compound	space group	case	measured	method	remark	result
Sc5InN6	P2/m	+2% uniaxial strain along [010], other dimensions held	-	PBE	doubtful	energy relative to the unstrained structure 5.343 meV atom⁻¹
LaB6	Pm-3m	at 7.5 GPa	-	PET-MAD-S 1.6 (machine-learned potential)	-	lowest Γ-point phonon frequency excluding acoustic modes (imaginary reported as negative) 156.0 cm⁻¹
Cr3AlN	No. 221	same cell size and shape as Cr3GaN	-	PBEsol	-	maximum local spin moment 0.000 Bohr magnetons; Hill-averaged Poisson ratio 0.303; speed of sound (longitudinal, polycrystalline) 8.333 km/s; transverse wave speed cT in a polycrystalline solid 4.434 km/s; θD^el 667.6 K
Sc2YN3	I4/mmm	-	-	PET-MAD-S 1.6 (machine-learned potential)	-	lowest Γ-point phonon frequency excluding acoustic modes (imaginary reported as negative) 170.8 cm⁻¹
tantalum metal (Ta)	No. 229	[110] axis strained uniaxially by +1.6%	unstrained Ta (Im-3m): band gap = 0 eV (a metal, no gap)	PBEsol	-	calculated band-gap energy 0.00 eV
YSc	No. 187	under biaxial strain of +1.2% in the (0001) plane	-	PET-MAD-S 1.6 (machine-learned potential)	-	mean atomic volume 29.8 Å³/atom
ruthenium(VIII) oxide (RuO4)	No. 218	under biaxial strain of +2.4% in the (111) plane	unstrained RuO4 (monoclinic, C2/c): density = 3.29 g/cm³ (relative density)	r²SCAN+D3(BJ)	-	unit-cell parameter a 8.440 Å; ρ 3.651 g cm⁻³; mean nearest-neighbor separation 1.689 Å; shortest bond length from Ru to its first coordination sphere 1.688 Å; longest Ru–neighbour distance in the first coordination sphere 1.689 Å; perpendicular strain ε⊥ along the (111) normal -1.293 %
boron nitride (BN)	No. 194	-	BN (hexagonal (h-BN), P63/mmc): smallest direct gap = 6.45 eV (film, doped, 300 K, photocurrent excitation spectroscopy)	HSEsol	-	calculated lowest direct bandgap 4.859 eV
Cu2ZnPbO4	No. 164	-	-	PBE	-	density of states within about 0.2 eV of the Fermi energy 0.843 states/eV per atom; maximum local spin moment 0.016 Bohr magnetons
CaCo2ZrO6	P4/mmm	-	-	PBE+U	-	calculated band-gap energy 1.06 eV
InTlS2-III	P63/mmc	-	volume = 23.63 Å³/atom (diffraction)	r²SCAN	-	mean atomic volume 24.2 Å³/atom
Nb2Se2STe	-	two-dimensional crystal, same cell size and shape as Mo2Se2STe	-	PBE	-	density of states within about 0.2 eV of the Fermi energy 0.843 states/eV per atom
ScCrC2	No. 194	-	-	PET-OMat-S (machine-learned potential)	-	mean atomic volume 10.3 Å³/atom
NaMgAs	P4/nmm	+2.4% biaxial strain in the (001) plane	-	PBE+D3(BJ)	without LO-TO splitting	ω_max(Γ) 324 cm⁻¹
HfFe5Sn2Ge2	No. 8	under biaxial strain of +2% in the (100) plane	-	PBE	-	longest Ge–neighbour distance in the first coordination sphere 3.105 Å; perpendicular strain ε⊥ along the (100) normal -1.286 %
LiRhO2	R-3m	on the lattice of LiCoO2	-	HSE03	-	calculated band-gap energy 3.17 eV